Simulation summary

When Bi2Hg3S2Cl8 [C2/m] is calculated with r2SCAN+rVV10, the enthalpy of formation is -0.94 eV/atom.
When EuZn2P2 [P-3m1] is calculated with HSE06, the enthalpy of formation is -0.82 eV/atom.
In experiments on Sc5Si3 (P63/mcm), the formation enthalpy is -719.1 kJ/mol, or -0.9316 eV/atom (solute-solvent drop calorimetry at 1473 K). We ran LAK on Sc5Si3 [P63/mcm] and found that its enthalpy of formation is -0.74 eV/atom.
When red bronze KMo3O9 [C2/m] is calculated with optB88-vdW, the enthalpy of formation is -2.24 eV/atom.
When Sc2O3 (Ia-3) is measured, the formation enthalpy is -1906 kJ/mol (C-type). We ran r2SCAN+D4 on bixbyite Sc2O3 and found that its enthalpy of formation is -3.92 eV/atom.
Experimentally, IrSb3 (Im-3) has a formation enthalpy of -182 kJ/mol (powder, high-temperature direct synthesis calorimetry). When IrSb3 [Im-3] is calculated with HSE06, the enthalpy of formation is -0.50 eV/atom.
Experiment gives TiCo (Pm-3m) a formation enthalpy of -82.6 kJ/mol (298 K, direct synthesis calorimetry). We ran r2SCAN+rVV10 on B2 TiCo [Pm-3m] and found that its enthalpy of formation is -0.41 eV/atom.
When CaMn2O4 marokite is calculated with vdW-DF-cx, the enthalpy of formation is -2.24 eV/atom.
Measurements on FeWO4 (P2/c) find a formation enthalpy of -1182.8 kJ/mol (monoclinic, 298 K). When ferberite (FeWO4) [P2/c] is calculated with PBE+U, the enthalpy of formation is -2.04 eV/atom.
When Cs3Sb2I9 [P-3m1] is calculated with LAK, the enthalpy of formation is -0.98 eV/atom.
When A15 Ti3Ir is calculated with HSE06, the enthalpy of formation is -0.63 eV/atom.
When benitoite (BaTiSi3O9) is calculated with PBEsol, the enthalpy of formation is -3.02 eV/atom.